Crystal, Space group, Theory, Remark, Formation energy from the elements [eV/atom], lab value
C1 Hf1 N2 Zr2, P-3m1, PET-OMat-S (machine-learned potential), -, -1.57, -
C40 TaSi₂, -, PBE, -, -0.47, formation enthalpy = -28.466 kcal/mol (298 K)
ordered SnPtS₃.₅Se₀.₅, Cm, LAK, doubtful: it includes the strain energy of another functional's geometry, -0.50, -
Be3 S1 Se1 Te2 Zn1, Cm, MACE-MPA-0+D3(BJ) (machine-learned potential), -, -0.53, -
Ag2CO3, P21/m, PBE, doubtful: it includes the strain energy of another functional's geometry, -0.72, formation enthalpy = -120.9 kcal/mol (298 K)
Mg5 O6 Zn1, Cmmm, PBEsol, -, -2.59, -
Nb1 W3, Cmmm, PBE, doubtful: it includes the strain energy of another functional's geometry, -0.04, -
Hf2 O18 Pb1 Si6 Sr1, P312, LDA, doubtful: it includes the strain energy of another functional's geometry, -3.23, -
Ge3 Hf1 O8, P2/m, rSCAN, doubtful: it includes the strain energy of another functional's geometry, -2.34, -
ordered CuS₀.₅Se₀.₅, P3m1, LDA, doubtful: it includes the strain energy of another functional's geometry, -0.06, -
Cu2In2HfSnO8, Imm2, PBEsol, -, -1.58, -
ordered Zr₀.₅Ti₀.₅C, P4/mmm, PBE, -, -0.83, -
Cu3 Sn1, P6₃/mmc, PBEsol, -, -0.02, Cu3 Sn1 (ε): formation enthalpy = -33 kJ/mol (298 K)
4H-SiC, -, PBE+D4, doubtful: it includes the strain energy of another functional's geometry, -0.34, "formation enthalpy = -66.6 kJ/mol, or -0.345 eV/atom (4H)"
B2 Fe4 Mn1 Si1, I4/mcm, PET-OMat-S (machine-learned potential), -, -0.38, -
HfTi2N3, I4/mmm, PBEsol, -, -1.94, -
beta-Li₃VO₄, -, r²SCAN+rVV10, doubtful: it includes the strain energy of another functional's geometry, -2.59, -
Hf2ZrTiCu4Si8, I4mm, PET-MAD-S 1.6 (machine-learned potential), -, -0.48, -
Be2 Ca1 Ge2, P4/nmm, LDA, doubtful: it includes the strain energy of another functional's geometry, -0.35, -
ordered Zr₀.₅Ti₀.₅O₂, I-4m2, LDA, -, -3.60, "ZrTiO4 (alloy, Pbcn): formation enthalpy = -2024 kJ/mol (298 K, oxide-melt solution calorimetry)"
ordered NbAs₀.₂₅P₀.₇₅, Cm, r2SCAN, -, -1.02, -
Ca2 H9 Mg1 Ni3, P-3m1, MACE-MPA-0 (machine-learned potential), -, -0.43, -
θ-Al₂O₃, C2/m, PBE+D3(BJ), doubtful: it includes the strain energy of another functional's geometry, -3.06, "Al2O3 (rhombohedral, R-3c): formation enthalpy = -1675.7 kJ/mol (298 K)"
Co1 Cu1 Si2, Pmn2₁, PET-OMat-S (machine-learned potential), doubtful: it relaxed to a cell whose proportions differ from the given one's by over 8%, -0.19, -